chalcopyrite AlGaAs2 [I-42d], (110) surface plane, 6.0 Å thick film
functional: DFT (PBEsol)
conduction band minimum below the vacuum level: 5.00 eV

As2Se3 [C2/m]
functional: r2SCAN+rVV10
unit-cell edge length a: 13.69 Å
b: 3.732 Å
lattice parameter c: 9.509 Å
lab value: a = 13.37, b = 3.73, c = 9.31 Å (powder, diffraction, on the paper's own axes)

Sr2LaInTe4 [P2/m], neutral Sr vacancy (site 1 of 2), 32-atom cell, from the pure elements
functional: r2SCAN+D3(BJ)-ATM
remark: doubtful: it includes the strain energy of another functional's geometry
E_f: 4.39 eV

Pb7S3Se3Te [P1], substitutional bismuth on the lead site (Bi_Pb) (site 2 of 7), 1 out of 14
functional: TM
computed widest DOS gap near the Fermi level E_F: 0.449 eV
computed electronic gap between occupied and empty levels: 0.000 eV

Al2Mo3W3 [R32], substitutional germanium on the aluminum site (Ge_Al), 1 out of 8
functional: r2SCAN meta-GGA
electronic DOS in a window of about ±0.4 eV centered on the Fermi energy: 0.411 states/eV per atom

La4BBrCl4 [C2/m], (100) surface plane, 8.6 Å thick film
functional: r2SCAN+SOC
electronic DOS in a window of about ±0.2 eV centered on the Fermi energy: 0.433 states/eV per atom

CoFe2Hf6N6 [Fmmm]
functional: DFT (PBEsol)
atomic volume: 11.4 Å³/atom

Hf4S4SeTe3 [P1], substitutional antimony on the tellurium site (Sb_Te) (site 3 of 3), 1 out of 6
functional: r2SCAN-L
remark: doubtful: the average over energy may be far from the value at the Fermi level itself, and can even change the other way
electronic DOS in a window of about ±0.4 eV centered on the Fermi energy: 0.158 states/eV per atom